Formula, Symmetry, System, measured, Functional, Result
natrotantite (Na2O11Ta4), -, using the r²SCAN-relaxed structure, "smallest direct gap = 4.5 eV (powder, UV-vis diffuse reflectance)", CAM-B3LYP, calculated E_g^dir 8.30 eV
B3NO10Pb3, Pnma, using the r²SCAN-relaxed structure, -, r2SCANh, calculated E_g 4.34 eV
zinc-blende gallium antimonide, -, geometry: r2SCAN-rVV10, "band gap = 0.72 eV (zinc blende, 300 K, optical absorption)", HSE06 with spin-orbit coupling, calculated E_g^dir 0.63 eV
calcium hexaboride, Pm-3m, -, "band gap = 1.15 eV (cubic hexaboride, single crystal, ARPES combined with RIXS and x-ray absorption)", B3LYP, calculated E_g^dir 0.93 eV
BFeO4Pb, Pnma, -, -, LAK, bulk modulus B 78 GPa
pyrochlore La2Hf2O7, Fd-3m, -, -, "HSE06, corrected for spin-orbit coupling", ΔH_f -3.68 eV/atom
orthorhombic gadolinium manganite, -, -, -, HSE06+D3, net magnetic moment μ 0.60 μB/atom
sodium trihydrogen selenite, P21/c, -, -, DFT-r2SCAN, a-axis length 5.794 Å; unit-cell parameter b 4.848 Å; lattice parameter c 11.549 Å; lattice angle β 118.22 °
niobium triselenide, P21/m, -, -, DFT-PBEsol, ΔH_f -0.73 eV/atom
kyawthuite (bismuth antimonate), -, -, -, r2SCAN+D3, electronic dielectric constant 4.98
vulcanite copper monotelluride, -, -, "formation enthalpy = -23.6 kJ/mol (powder, 298 K, emf)", vdW-DF-cx, ΔH_f -0.04 eV/atom
zinc-blende magnesium sulfide, -, -, "MgS (niningerite, Fm-3m): formation enthalpy = -348 kJ/mol (298.15 K)", r2SCAN+D4, ΔH_f -1.67 eV/atom